Compound  Space group  Case  experiment  Method  Cell volume per atom [Å³/atom]
cubic dicobalt silicide  Fm-3m  magnetic moments reversed on every other (001) plane  Co2Si (Pnma): volume = 10.89 Å³/atom (diffraction)  PBE  12.2
Cd2HgSeTe2  I-4m2  -  -  PBEsol  32.3
orthorhombic FeLiNbO₄  Imma  -1.2% strain applied along the [100] axis  -  LDA  10.6
Co3NiSi8  Cmmm  -  -  GFN1-xTB (tight binding)  13.9
trigonal C₃Ge₃Pb₂Si₄  P3m1  at 1 GPa  -  rev-vdW-DF2  17.8
cubic indium(III) arsenide  Pa-3  -  InAs (F-43m): volume = 27.79 Å³/atom (diffraction)  r2SCAN  26.1
monoclinic GeIr₃Nb₃Si₂Sn  Pm  -  -  r2SCAN  17.3
monoclinic NiPdSi₂  P2₁/m  biaxially strained by +1.5% in the (001) plane  -  PBE  13.9
Al3P2Sb  P3m1  -  -  r2SCAN  23.2
Mg3HgSTe3  Pmm2  -1% uniaxial strain along [100]  -  PBEsol  30.7
TaVO5  I4mm  -  TaVO5 (Pnma): volume = 16.19 Å³/atom (diffraction)  PET-OMAD-S+D3(BJ) (machine-learned potential)  16.8
trigonal AgNiSb₂  P-3m1  -  -  PBE  21.1
trigonal MgO₄Zn₃  P3m1  biaxially strained by -1% in the (0001) plane  -  PBE  12.2
orthorhombic S₆SeZn₇  Imm2  biaxially strained by -1% in the (001) plane  -  r2SCAN  19.8
NiCu3  Pmmm  -1.2% biaxial strain in the (001) plane  -  MEAM (force field)  11.4
orthorhombic O₄SnW  -  biaxially strained by +1.2% in the (010) plane  unstrained O4SnW (Pnna): volume = 13.65 Å³/atom (diffraction)  CHGNet 0.3.0 (machine-learned potential)  14.7